Simulation summary

Cd6ZnTe7 in R3m | BEEF-vdW | CBM effective mass 0.07 m₀
MgTe in F-43m, -1% uniaxial strain along [001] | r2SCAN | mean atomic volume 33.7 Å3/atom; vs observed: unstrained MgTe (P63mc): volume 33.00 Å³/atom (diffraction)
NaIrTe2 in P63/mmc, (0001) biaxial strain, ε = +1.5% | r2SCAN (remark: without LO-TO splitting) | highest phonon wavenumber at q = 0 (without LO–TO splitting) 175 cm^-1
Hf2Ti2CN3 in Pmmm | r2SCAN | N(E) within ~0.2 eV of E_F 0.335 states/eV per atom
Mg2Hg3STe4 in R3m | r2SCAN+SOC | mean atomic volume 32.6 Å3/atom
Cd4Se3Te in R-3m | PET-MAD-S 1.6 (machine-learned potential) | lowest q = 0 optical phonon frequency ν_opt (minus sign if imaginary) 39.36 cm^-1
Mn6Zn2CN in Fm-3m | MACE-MPA-0 (machine-learned potential) | E_form -0.18 eV/atom
Heusler ScCo2Sn, +3% biaxial strain parallel to (001), zero out-of-plane strain | LDA | net spin moment 0.26 μB per atom; vs observed: unstrained ScCo2Sn (Fm-3m): saturation moment per atom 0.255 μB (at 4.2 or 5 K)
Ta3NbCo4Si4 in P-43m | HSE06 | calculated energy gap 1.81 eV
Sc2InAlN4 in C2/m | BEEF-vdW | E_form -1.05 eV/atom
Lu3RhNi2 in P4/mmm | r2SCAN+rVV10 | N(E) within ~0.2 eV of E_F 0.532 states/eV per atom
HfV3O8 in Immm | r2SCAN | net spin moment 0.25 μB per atom
Li2Mg2TlGaO6 in C2 | DD-r2SCANH | calculated direct band gap 4.738 eV
Ti2AlN in R-3m | HSE06 | N(E) within ~0.2 eV of E_F 0.320 states/eV per atom | average Fermi velocity 4.178 10⁵ m/s
AuAsTe4 in C2/m, at 4.5 GPa | PBEsol | N(E) within ~0.2 eV of E_F 0.442 states/eV per atom
TaFeNiAl in I-4m2 | SevenNet-0 (machine-learned potential) | mean atomic volume 13.2 Å3/atom